## trigonal Zr3MoAl2N2 [P3m1], (11-20) surface, film 4.8 angstroms in thickness
HSE results
DOS near EF (about ±0.2 eV): 0.361 states/eV per atom

## BeZn3S4 [I-42m], (100) surface, 10.5 Å film
HSE results
surface energy σ: 1.36 J/m²

## triclinic ordered Ge0.125Si0.875 [P1], neutral Ge-on-Si antisite (site 5 of 14), calculated in a cell of 32 atoms
HSE results
calculated maximum gap around the Fermi energy: 1.119 eV
calculated electronic gap between occupied and empty levels: 1.119 eV

## Ba2Mg3Si4 [P-1], Ga substituting for Si (site 2 of 4), 1 in 16
rMS-RPBEl results
DOS near EF (about ±0.4 eV): 0.242 states/eV per atom

## orthorhombic YRhGa [Pnma], neutral Ga-site vacancy, calculated in a cell of 24 atoms
r²SCAN results
DOS near EF (about ±0.4 eV): 0.575 states/eV per atom

## BaMgIn3 [I-4m2]
PET-OMat-S (machine-learned potential) results
Voigt–Reuss–Hill shear modulus: 20.49 GPa
modulus of elasticity (Hill average): 51.32 GPa
Poisson's ratio (Voigt–Reuss–Hill average): 0.252
polycrystalline P-wave velocity: 3.340 km/s
transverse wave speed cT in a polycrystalline solid: 1.922 km/s
elastic Debye temperature θD: 203.8 K

## rhombohedral NiSnO3 [R-3]
SOGGA results
calculated electronic band gap: 0.70 eV

## rhombohedral InAl3P3Sb [R3m], Si dopant on an Al site (next to 4 P), sublattice concentration 1/12
LDA results
remark: doubtful: it includes the strain energy of another functional's geometry
ΔE_sub: 1.77 eV

## monoclinic Li2ZnGeSe4 [Pc], Ni dopant on a Li site (site 1 of 2), sublattice concentration 1/8
r²SCAN+rVV10 results
ΔE_sub: 2.54 eV

## orthorhombic Ga3AlNAs3 [Pmm2]
MS0 results
DOS near EF (about ±0.4 eV): 0.026 states/eV per atom

## Pt3Au [Pmmm], (110) surface, 4.6 Å film
r²SCAN results
surface energy σ: 1.51 J/m²

## tetragonal Fe5Pt2PdNi2 [P4/mmm]
PET-OMat-S (machine-learned potential) results
enthalpy of formation: -0.11 eV/atom

## VCu3O6 [Cmc21], (110) surface, 13.2 Å film
HSEsol results
maximum local spin moment: 0.752 μB

## tetragonal MgInSnBi [P4mm], (110) surface, film 12.2 angstroms in thickness
r²SCAN+SOC results
DOS near EF (about ±0.2 eV): 0.434 states/eV per atom

## fcc Ir [Fm-3m], Ge on a lattice site, sublattice concentration 1/27
r²SCAN+SOC results
DOS near EF (about ±0.4 eV): 0.891 states/eV per atom

## orthorhombic AgMnSnSe4 [Imma], Ni dopant on an Ag site, sublattice concentration 1/4
GGA-PBEsol results
remark: doubtful
DOS near EF (about ±0.4 eV): 0.476 states/eV per atom
spin polarization P close to the Fermi level: 0.98 %
total spin moment ms of the cell: 10.39 μB
maximum local spin moment: 3.073 μB

## orthorhombic BaCrO4 [Cmcm], (001) surface, film 4.0 angstroms in thickness
optB88-vdW results
calculated electronic band gap: 3.07 eV
measured: bulk BaCrO4 (Pnma): optical gap 2.63 eV (at an unstated temperature)

## tetragonal Mg4NiCu [P4/mcc]
r²SCAN results
DOS near EF (about ±0.4 eV): 0.377 states/eV per atom

## trigonal MgCdZn2S4 [P3m1]
GGA-PBEsol results
calculated maximum gap around the Fermi energy: 1.601 eV
calculated electronic gap between occupied and empty levels: 1.601 eV

## MgZn2-type BaMg2, (10-10) surface, film 5.7 angstroms in thickness
PET-MAD-S 1.6 (machine-learned potential) results
surface energy σ: 0.47 J/m²

## L10 VIr
optB88-vdW results
DOS near EF (about ±0.4 eV): 1.083 states/eV per atom

## orthorhombic Pd3S [Cmcm], P dopant on a S site, 6.25% P substitution
r²SCAN results
DOS near EF (about ±0.4 eV): 0.518 states/eV per atom

## tetragonal Mg2CuInS4 [I-42m], (100) surface, film 11.2 angstroms in thickness
HSEsol results
calculated electronic band gap: 2.31 eV

## B2 TiRu [Pm-3m], La substituting for Ti, 12.5% La
r²SCAN-L results
DOS near EF (about ±0.4 eV): 0.421 states/eV per atom

## SrCrF6 [R-3m], (11-20) surface, 7.1 Å film
HSE results
remark: doubtful: this k-mesh is coarse for a metal
electron affinity χ: 6.73 eV

## trigonal ordered CdSe0.625Te0.375 [P3m1], neutral Se-site vacancy (site 5 of 5), 48-atom cell, μi = μi(pure element)
GGA-PBEsol results
energy of formation: 2.72 eV

## hexagonal Co6Ge2Si [P-62m]
optPBE-vdW results
magnetic moment per atom: 0.60 μ_B/atom

## trigonal Mg3CdZn4S8 [P3m1], neutral Mg-site vacancy (site 2 of 3), 64-atom cell, μi = μi(pure element)
HSE results
remark: doubtful: it includes the strain energy of another functional's geometry
energy of formation: 6.47 eV

## alpha-NbO2 [I41/a], neutral O-site vacancy (site 3 of 4), 48-atom supercell, O-rich conditions
SCAN+rVV10 results
remark: doubtful: it includes the strain energy of another functional's geometry
energy of formation: 6.51 eV

## rhombohedral CsBiSe2 [R-3m], Sb dopant on a Bi site, sublattice concentration 1/7
GGA-PBEsol results
calculated maximum gap around the Fermi energy: 0.808 eV
calculated electronic gap between occupied and empty levels: 0.808 eV

## orthorhombic La3B2N4 [Immm], (100) surface, film 5.4 angstroms in thickness
GGA-PBEsol results
remark: doubtful: the cells may differ in a second way, such as a distortion that only some of them made, so their differences needn't come from the stated change
vacuum work function: 3.03 eV

## hexagonal ordered InSe0.75S0.25 [P63mc], As dopant on a S site, sublattice concentration 1/6
r²SCAN+D4 results
ΔE_sub: 1.82 eV